{"formula": "Li2PbI4", "sg": "Cmmm", "xc": "r²SCAN+rVV10", "net magnetic moment [μB per atom]": 0.0}
{"formula": "BaCdCl4", "sg": "I41/a", "xc": "r²SCAN+rVV10", "volume [Å³ per atom]": 29}
{"formula": "orthorhombic Y2TiO5", "sg": "Pnma", "case": "gap: HSE06, wavelength: 589, thickness: 500", "xc": "r2SCAN meta-GGA", "theoretical Kane energy of the transition across the least direct gap [eV]": 0.78}
{"formula": "BaCu4As2", "sg": "R-3m", "xc": "r2SCAN meta-GGA", "volume [Å³ per atom]": 18, "measured": "volume = 18.09 Å³/atom (diffraction)"}